Calculated properties

GaAs, (111) plane strained biaxially by +1.5%
functional: DFT-PBE
remark: doubtful: the gap is so narrow that the bands may be crossed or inverted
computed energy band gap: 0.14 eV
experiment: unstrained GaAs (F-43m): band gap 1.43 eV (bulk)

B1 HfC
functional: MS2
computed energy band gap: 0.00 eV

antifluorite Li2S (Fm-3m)
functional: DFT-HSE06
computed energy band gap: 4.36 eV

cubic YP (Fm-3m, no. 225)
functional: rev-vdW-DF2
computed energy band gap: 0.00 eV
experiment: band gap 1.0 eV

cubic BAs, (110) plane strained biaxially by -1.2%
functional: PBE0@PBE
computed energy band gap: 2.28 eV
experiment: unstrained BAs (F-43m): band gap 1.8 eV (approximate value)

β-Ga2O3 (C2/m, no. 12)
functional: DFT-r2SCAN
computed energy band gap: 2.92 eV
experiment: band gap 4.9 eV (bulk)

rhombohedral ScGaPAs (R3m, no. 160)
functional: GW (G0W0@PBEsol)
computed energy band gap: 1.39 eV

fluorite-type SrCl2 (Fm-3m, no. 225), +1% equibiaxial strain in (110), other strain components zero
functional: DFT (LDA)
computed energy band gap: 4.90 eV
experiment: unstrained SrCl2 (Fm-3m): band gap 7.5 eV (Cl K and L2)

B2 RuGa (Pm-3m, no. 221)
functional: PW91
computed energy band gap: 0.00 eV

2H-CuInO2
functional: DFT-r2SCAN
computed energy band gap: 0.73 eV

rock-salt ZnO (Fm-3m)
functional: HSEsol
computed energy band gap: 2.62 eV
experiment: ZnO (phase not stated): band gap 3.37 eV (bulk literature value)

cubic antiperovskite K3AuO, (001) plane strained biaxially by -1.5%
functional: PBE0@PBE
computed energy band gap: 2.55 eV